Calculated properties

| Compound | Symmetry | Case | Theory | Remark | Calculated band gap [eV] | experimental value |
|---|---|---|---|---|---|---|
| WMoS4 | P-6m2 | P-6m2 order with 50% unlike pairs | DSH | - | 1.62 | WMoS4 (alloy, P63/mmc): band gap 1.4 eV (photoluminescence at ambient conditions) |
| HfNb$_4$CN$_4$ | R3m | - | r2SCAN meta-GGA | - | 0.00 | - |
| ordered ScSn$_{0.75}$Ge$_{0.25}$ | Pmm2 | -3% uniaxial strain along [001] | mBEEF | - | 0.00 | - |
| Cs$_2$RbAuF$_6$ | Fm$\bar{3}$m | - | HSE06 hybrid DFT | doubtful: a missing or small moment may come from starting with too little spin, or none | 0.00 | - |
| HfGeSi$_2$O$_8$ | P3 | - | HSE06@PBE | - | 6.43 | - |
| Mg3Ni2PdGa3 | P-6 | - | optPBE-vdW | doubtful: it relaxed to a cell whose proportions differ from the given one's by over 8% | 0.00 | - |
| tetragonal CHN | - | at 4 GPa | M05-2X | - | 10.89 | - |
| PuGaSn | P6/mmm | - | r2SCAN meta-GGA | - | 0.00 | - |
| CaIrP | Pmc2$_1$ | - | DFT (PBEsol) | - | 0.00 | - |
| RbNa$_2$Ag$_3$P$_2$ | R$\bar{3}$m | - | HSE06 hybrid DFT | - | 1.25 | - |
| Mg3 N4 Pb1 Sr1 | Cm | - | HSE12 | - | 1.67 | - |
| cubic PbHfO$_3$ | Pm$\bar{3}$m | - | DFT (PBEsol) | - | 2.39 | PbHfO3 (perovskite, Pbam): band gap 3.4 eV (optical measurement) |
| Cu$_2$CdSiTe$_4$ | Ama2 | - | r2SCAN0 | - | 2.04 | - |
| BaBiSe$_2$F | P4/nmm | +1.5% uniaxial strain along [110], other dimensions held | GLLB-SC | - | 1.47 | - |
| cubic Nb$_3$Sn | - | -2% biaxial strain in the (110) plane | r2SCAN+SOC | - | 0.00 | unstrained Nb3Sn (A15, Pm-3n): band gap 0 eV (a metal, no gap) |
| Al$_4$NP$_2$As | P3m1 | - | DFT-LDA | - | 0.00 | - |